DFT results

C15 Bi2Rb, substitutional Cs on the Rb site (CsRb), 1 in 8 / PBE (remark: doubtful) / DOS within ~0.4 eV of EF 0.454 states/eV per atom
tetragonal SiTa2 (I4/mcm, No. 140), neutral Ta monovacancy (VTa), 24-atom cell / WC / DOS within ~0.4 eV of EF 0.580 states/eV per atom
hexagonal Al3C3In (P-6m2, No. 187), neutral C monovacancy (VC) (4-fold site), 28-atom cell / r2SCAN / DOS within ~0.4 eV of EF 0.165 states/eV per atom
tetragonal GaHf2Sb3 (P-4m2, No. 115), neutral B interstitial (B_i), 24-atom cell / PBEsol / DOS within ~0.4 eV of EF 0.355 states/eV per atom
hP12-B2W (P6_3/mmc, No. 194) / LDA / DOS within ~0.4 eV of EF 0.281 states/eV per atom
L10 NiPt / PBEsol / DOS within ~0.4 eV of EF 1.433 states/eV per atom / spin polarisation in the vicinity of the Fermi level -37.58 % / largest local spin magnetic moment μ_spin 0.727 Bohr magnetons; vs observed: Ni0.5Pt0.5 (alloy, Fm-3m): ordered moment 0.28 μB (for Ni, magnetic diffuse neutron scattering)
trigonal CCrMo3N3 (P3m1, No. 156) / LDA / DOS within ~0.4 eV of EF 0.483 states/eV per atom
InSbTe3, substitutional Pb on the Sb site (PbSb) in a sheet, 14.3% Pb / PBEsol (remark: doubtful: the average over energy may be far from the value at the Fermi level itself, and can even change the other way) / DOS within ~0.4 eV of EF 0.204 states/eV per atom
monoclinic Ca2Cu3O6Sr (P2/m, No. 10), substitutional N on the O site (NO) (site 1 of 2), 1 in 12 / PBEsol / DOS within ~0.4 eV of EF 0.330 states/eV per atom
orthorhombic B2CoNi (Amm2, No. 38) / PBEsol (remark: doubtful: the average over energy may be far from the value at the Fermi level itself, and can even change the other way) / DOS within ~0.4 eV of EF 0.474 states/eV per atom
monoclinic N6NbTa5 (Pm, No. 6), neutral N monovacancy (VN) (site 6 of 6), 24-atom cell / PBEsol / DOS within ~0.4 eV of EF 0.225 states/eV per atom
hexagonal Mo3NbS8 (P-6m2, No. 187), neutral H interstitial (H_i), 36-atom cell / optB88-vdW / DOS within ~0.4 eV of EF 0.307 states/eV per atom
LaNdTe6, free-standing 2D crystal / r2SCAN / DOS within ~0.4 eV of EF 0.368 states/eV per atom / spin polarisation in the vicinity of the Fermi level 15.43 % / largest local spin magnetic moment μ_spin 3.116 Bohr magnetons
triclinic As3Br3Sb4 (P-1, No. 2), substitutional Te on the Br site (TeBr) (next to 6 Sb), 1 in 9 / r²SCAN+D4 / DOS within ~0.4 eV of EF 0.213 states/eV per atom
GaAlNAs (P3m1), C substituting for N (1-fold site), 25% C / r2SCAN / DOS within ~0.4 eV of EF 0.147 states/eV per atom
simple cubic Ge (Pm-3m, No. 221) / PBE / DOS within ~0.4 eV of EF 0.504 states/eV per atom / isotropic shear modulus μ (Hill approximation) 23.65 GPa / Hill-averaged Young's modulus 63.69 GPa / stiffness matrix element C11 148.4 GPa / stiffness matrix element C12 29.66 GPa / stiffness matrix element C44 11.32 GPa; vs observed: Ge (Fd-3m): shear modulus 55.7 GPa (isotropic average), Young's modulus 133 GPa (polycrystal, 298 K)
monoclinic Te4TiZn (P2/m, No. 10), neutral Te monovacancy (VTe) (4-fold site), 24-atom cell / PBE / DOS within ~0.4 eV of EF 0.489 states/eV per atom
Sr2Sc2CAs2 (P-6m2) / PBEsol / DOS within ~0.4 eV of EF 0.459 states/eV per atom
MoN (P63/mmc) / r2SCAN / DOS within ~0.4 eV of EF 0.380 states/eV per atom
Ti2CN (R-3m), neutral N-on-C antisite, under +1.5% of biaxial strain in the (0001) plane ({111} on the underlying cubic axes), 28-atom cell / LDA / DOS within ~0.4 eV of EF 0.326 states/eV per atom
rhombohedral Al5Co2IrNi2 (R3m, No. 160), substitutional Sn on the Al site (SnAl) (next to 4 Co and 4 Ni), 20% Sn / PBEsol / DOS within ~0.4 eV of EF 0.566 states/eV per atom / spin polarisation in the vicinity of the Fermi level -3.44 % / net spin magnetization integrated over the cell 0.170 Bohr magnetons / largest local spin magnetic moment μ_spin 0.128 Bohr magnetons
hexagonal Hg2La (P6/mmm, No. 191), under -3% of biaxial strain in the (0001) plane / PBE / DOS within ~0.4 eV of EF 0.830 states/eV per atom
monoclinic Ga3In2Sb5 (Cm, No. 8), neutral Ga self-interstitial (Ga_i), 30-atom cell / WC / DOS within ~0.4 eV of EF 0.192 states/eV per atom
orthorhombic B3V2 (Cmcm, No. 63) / PBEsol / DOS within ~0.4 eV of EF 0.396 states/eV per atom
tetragonal Al4Cu3Ni (P4/mmm, No. 123), substitutional In on the Al site (InAl) (14-fold site), 12.5% In / PBEsol / DOS within ~0.4 eV of EF 0.235 states/eV per atom
monoclinic GePdPt7Si7 (Pm, No. 6), neutral Pt monovacancy (VPt) (site 1 of 7), 32-atom cell / PBEsol / DOS within ~0.4 eV of EF 0.261 states/eV per atom
trigonal NbSSeTe2W (P3m1, No. 156) / rVV10 (remark: doubtful: the average over energy may be far from the value at the Fermi level itself, and can even change the other way) / DOS within ~0.4 eV of EF 0.457 states/eV per atom
tetragonal Nb2W3 (I4/mmm, No. 139), neutral W monovacancy (VW) (next to 4 Nb and 4 W), 25-atom cell / LAK / DOS within ~0.4 eV of EF 0.634 states/eV per atom
SSeSnTe2Zr, free-standing 2D crystal / LDA / DOS within ~0.4 eV of EF 0.261 states/eV per atom / enthalpy of mixing from the two-dimensional end members ZrSnSSe3 and ZrSnSTe3 of the same structure type 18.22 meV atom⁻¹
hexagonal NbTe4W (P-6m2, No. 187) / LDA / DOS within ~0.4 eV of EF 0.467 states/eV per atom
CsCl-type MnV, substitutional Mo on the Mn site (Mo_Mn), 25% Mo / PBEsol / DOS within ~0.4 eV of EF 0.610 states/eV per atom / net spin magnetization integrated over the cell 0.000 Bohr magnetons / largest local spin magnetic moment μ_spin 0.000 Bohr magnetons
rhombohedral GaMg2Ni3 (R-3m, No. 166), neutral Ga-on-Ni antisite defect (GaNi), 24-atom cell / PBEsol / DOS within ~0.4 eV of EF 0.486 states/eV per atom